1. zirconium titanate (R-3m, No. 166), 6 GPa: DFT (PBEsol) calculated band gap Eg 1.6 eV [observed: ZrTiO4 (alloy, Pbcn) at ambient pressure: band gap 3.65 eV (diffuse reflectance at room temperature)]
2. zirconium(IV) selenide (P2_1/c, No. 14): DFT (PBEsol) ρ 6.078 g/cm^3, mean NN distance 2.648 angstrom, cell parameter a 6.291 angstrom, b-axis lattice constant 6.666 angstrom, unit-cell parameter c 6.562 angstrom, lattice angle β of the conventional cell 98.30 deg [observed: ZrSe2 (hexagonal, P-3m1): density 5.48 g/cm³]
3. Ta3VSe8, sheet: DFT (PBE) (remark: doubtful: it includes the strain energy of another functional's geometry) E_f -0.7 eV/atom
4. Mo-Cu compound MoCu (R-3m, No. 166): PW91 calculated band gap Eg 0.0 eV
5. trimagnesium diphosphide (P-3m1, No. 164): DFT (PBEsol) calculated direct gap Eg,dir 1.767 eV [observed: Mg3P2 (Ia-3): band gap 1.6 eV (approximate value)]
6. Al1 Ga1 In1 Lu1 O6 (Cm, No. 8), ε_[010] = +2.4%, uniaxial: DFT (PBE) total energy per atom referenced to zero strain 3.499 meV atom⁻¹, uniaxial tensile stress (negative in compression) 4.049 GPa
7. anti-NiAs-type niobium mononitride, ε_[0001] = +2%, uniaxial: DFT (PBE) mean transverse normal strain -0.395 %
8. Ti-Zn compound TiZn2 (P6_3/mmc, No. 194): DFT (PBE) density of states within about 0.4 eV of the Fermi energy 0.671 states/eV per atom, spin polarisation in the vicinity of the Fermi level -11.92 %, largest atomic spin magnetic moment 0.896 μ_B
9. manganese nickel nitride (P4/mmm, No. 123), ε = +1% along [110], all other strain components zero: DFT (PBE) density of states within about 0.2 eV of the Fermi energy 0.864 states/eV per atom, spin polarisation in the vicinity of the Fermi level 55.56 %, largest atomic spin magnetic moment 3.421 μ_B
10. zeta-FeZn13: DFT (r2SCAN) density of states within about 0.4 eV of the Fermi energy 0.277 states/eV per atom
11. Hf-Co-Ga compound HfCoGa5 (P4/mmm, No. 123): optB88-vdW density of states within about 0.2 eV of the Fermi energy 0.386 states/eV per atom
12. SnSi4C5 (I-4): HSE06@PBE calculated direct gap Eg,dir 3.008 eV
13. Ti-Cr-Bi compound TiCrBi (P-62m, No. 189): DFT (r2SCAN) (remark: doubtful) calculated band gap Eg 0.0 eV
14. Mg4 Se4 Sn1 Te1 (R3m, No. 160): vdW-DF-C09 E_f -1.1 eV/atom
15. W4Te7S (Cm): PET-OMat-S (machine-learned potential) (remark: doubtful: it includes the strain energy of another functional's geometry) E_f -0.1 eV/atom
16. dicopper oxide (Pn-3m, No. 224), +2.4% (001) biaxial strain, out-of-plane dimension fixed: GW (G0W0 from PBE) calculated band gap Eg 1.3 eV [observed: unstrained Cu2O (Pn-3m): band gap 2.17 eV]
17. S4 Si1 Zr1 (R-3m, No. 166): DFT (r2SCAN) mean atomic volume 18 A^3/atom
18. zirconium hafnium oxide (ZrHf3O8) (C222, No. 21): DFT (PBEsol) cell parameter a 5.628 angstrom, b-axis lattice constant 10.51 angstrom, unit-cell parameter c 5.629 angstrom, ρ 7.527 g/cm^3, mean NN distance 2.050 angstrom, min. O–1NN distance 2.046 angstrom
19. rock-salt sodium bromide (Fm-3m, No. 225): GLLB-SC directional harmonic mean hole mass ⟨1/mh*⟩⁻¹ 1.211 m_e
20. tetragonal PbTiO3 (P4mm), +1.6% biaxial strain in the (001) plane, other dimensions held: GW (G0W0 from PBE) calculated band gap Eg 3.3 eV
21. lead hafnium oxide (P4mm, No. 99): DFT (PBE) E_f -2.5 eV/atom
22. In6GaAlP8 (Pm): MS2 (remark: doubtful: it includes the strain energy of another functional's geometry) E_f -0.3 eV/atom
23. cobalt dichloride (C2/m, No. 12): hybrid DFT (HSE06) (remark: not the ground state) largest atomic spin magnetic moment 2.670 μ_B [observed: CoCl2 (rhombohedral, R-3m): ordered moment 3.1 μB (for Co, neutron diffraction)]
24. Ba2CaSnH8 (P4mm): PBE+D3(BJ) ρ 4.212 g/cm^3, mean NN distance 2.245 angstrom, cell parameter a 4.238 angstrom, unit-cell parameter c 9.690 angstrom, mean distance between the calcium site and the 5 closest atoms 2.219 angstrom
25. Sn3Si5 (Cm), at 8 GPa: DFT (PBE) density of states within about 0.2 eV of the Fermi energy 0.125 states/eV per atom
26. SiGe7 (P-43m): SevenNet-l3i5 (machine-learned potential) E_f 0.0 eV/atom
27. lead mercury sulfide (Pb3HgS4) (P3m1, No. 156): PET-OMat-S (machine-learned potential) E_f -0.3 eV/atom
28. Pd-Ag-Cu-Sn compound PdAg2Cu3Sn2 (Pm, No. 6): TPSS density of states within about 0.2 eV of the Fermi energy 0.312 states/eV per atom
29. 1T-PtSSe, P3m1 ordering, 50% unlike pairs: PBE+D3(BJ) density of states within about 0.4 eV of the Fermi energy 0.185 states/eV per atom, total energy with respect to the P-3m1 configuration with 25% unlike-atom pairs -11.11 meV atom⁻¹
30. Mg-Y-Ni-Ag compound MgY2NiAg (Cmmm, No. 65), (100) in-plane biaxial strain of +4.5%: DFT (PBEsol) mean atomic volume 23 A^3/atom
31. Ge1 Sn3 (C2/m, No. 12), 2 GPa: DFT (PBEsol) calculated band gap Eg 0.0 eV
32. strontium indium niobium oxide (Sr2InNbO6) (Fm-3m, No. 225): DFT (PBEsol) (remark: doubtful) directional harmonic mean hole mass ⟨1/mh*⟩⁻¹ 1.284 m_e